Simulation summary

We ran r2SCAN on Cd₂SSe (I4₁/amd, No. 141) (-1.5% biaxial strain in the (001) plane) (remark: without LO-TO splitting) and found that its ω_max(Γ) is 232 cm-1. We ran MS-B86bl on Mo₃CuAl₄ (P4/mmm, No. 123) and found that its mean density of states in a window of roughly ±0.2 eV centred on EF is 0.567 states/eV per atom. We ran r2SCAN on MgZnHg₂S₄ (Cm, No. 8) and found that its effective mass of electrons is 0.13 m₀. Experimentally, unstrained NbAs2 (C2/m) has a band gap of 0 eV (a metal, no gap). We ran r2SCAN on niobium diarsenide (NbAs₂) (C2/m, No. 12) (+1.5% biaxial strain in the (001) plane) and found that its computed band gap is 0.00 eV. In the lab, unstrained GeO2 (rutile, P42/mnm) shows a highest zone-centre phonon of 870 cm⁻¹ (single crystal, nonpolarized backscattering Raman). When cristobalite-type germanium oxide (P4₁2₁2, No. 92) (-1.5% biaxial strain in the (100) plane) is calculated with r2SCAN (remark: without LO-TO splitting), the ω_max(Γ) is 947 cm-1. When BaAg2SiSe2S2 (Fmm2) is calculated with PBEsol, the direction-averaged hole mass mh (harmonic mean) is 0.429 m₀ and the ω_max(Γ) of the simulation cell is 509.0 cm-1. We ran PBEsol on RbK₂Cu₃P₂ (R-3m, No. 166) and found that its bulk elastic modulus is 30 GPa. When ScRu2P2 (I4/mmm) is calculated with HSE06 (remark: without LO-TO splitting), the ω_max(Γ) is 525 cm-1. We ran PBEsol on dicadmium stannate (Cd₂SnO₄) (Pbam, No. 55) (+2.4% biaxial strain in the (100) plane, other dimensions held) and found that its strain energy per atom is 13.86 meV/atom and its mean in-plane normal stress in the tension-positive convention is 6.896 GPa. We ran LDA on Ta₃NbN₄O₄ (P1, No. 1) (remark: doubtful: it includes the strain energy of another functional's geometry) and found that its E_form is -2.31 eV per atom. We ran PBEsol on ZrPdIn (P6₃/mmc, No. 194) and found that its E_form is -0.63 eV per atom. When CaZnMg₂O₄ (Pmm2, No. 25) is calculated with MS-PBEl, the mixing energy relative to CaMgO₂ and ZnMgO₂ in the Pmmn structure is 31.33 meV/atom. When cubic perovskite CsCaBr3 (Pm-3m) (+1% uniaxial strain along [001]) is calculated with r2SCAN+D3(BJ), the volume per atom is 36.8 Å³ per atom. We ran PBEsol on Y4NiCu3 (P4/mmm) and found that its volume per atom is 19.7 Å³ per atom. When Zn₃STe₂ (Imm2, No. 44) is calculated with r2SCAN, the lowest Γ-point phonon frequency excluding acoustic modes (imaginary reported as negative) is 57.92 cm-1. When TiO (B1, Fm-3m) is measured, the resistivity is 285 μΩ cm (298 K). When TiO (α-TiO (NaCl type), Fm-3m) is measured, the resistivity is 281 μΩ cm (298 K, high-temperature phase, quenched from 1100 C). When titanium(II) oxide (TiO) (P-62m, No. 189) is calculated with r2SCAN (remark: doubtful), the phonon-induced electrical resistivity parallel to the basal plane at 300 K is 23.79 micro-ohm cm, the c-axis ρe-ph at 300 K is 26.98 micro-ohm cm, the dimensionless electron–phonon coupling λel-ph is 0.097 and the electron mean free path (EMFP) at 300 K is 24.14 nm. We ran rVV10 on NbSn₃Se₈ (P2/m, No. 10) and found that its volume per atom is 26.3 Å³ per atom. When Cs₂BaMnBr₆ (P-3m1, No. 164) is calculated with MGGAC, the largest atomic spin magnetic moment is 4.590 μB. We ran LDA on SrMg₅ (F-43m, No. 216) and found that its volume per atom is 25.6 Å³ per atom. When CaSnN₂ (I-42d, No. 122) is calculated with LDA, the volume per atom is 15.2 Å³ per atom. When Si₃C (R3m, No. 160) (at 5 GPa) is calculated with r2SCAN, the average distance from each atom to its closest neighbor is 2.001 Å, the minimum first-shell distance around Si is 1.893 Å and the longest center-to-vertex distance in the Si coordination polyhedron is 2.312 Å. When Sc₄Al₃N₇ (R-3m, No. 166) is calculated with vdW-DF2 (remark: doubtful: it includes the strain energy of another functional's geometry), the E_form is -1.60 eV per atom. When CuTlGeS₄ (I-4, No. 82) is calculated with r2SCAN, the direction-averaged hole mass mh (harmonic mean) is 0.396 m₀, the G_VRH is 19.49 GPa, the Hill Young's modulus EH is 50.13 GPa, the elastic stiffness coefficient c11 is 55.46 GPa and the elastic stiffness coefficient c12 is 24.49 GPa. When BaAg2SiSe4 (I-42m) (+1.5% biaxial strain in the (001) plane) is calculated with HSE06, the volume per atom is 26.8 Å³ per atom.